Calculated properties

CrCl3 in P3212 by PBE0 => calculated band gap 4.67 eV [experiment: CrCl3 (monoclinic layered, C2/m): optical gap 3.1 eV (optical transmission)]
MgNiH2 in P4/mmm, +3% biaxial strain in the (001) plane by PBEsol => average volume per atom 8.6 A^3/atom
monoclinic indium in C2/m, #12 by PBE => average volume per atom 28.3 A^3/atom [experiment: In (I4/mmm): volume 25.49 Å³/atom (diffraction)]
trigonal Sc2YN3 in P-3m1, #164, +1% (0001) biaxial strain by PBEsol => average volume per atom 12.4 A^3/atom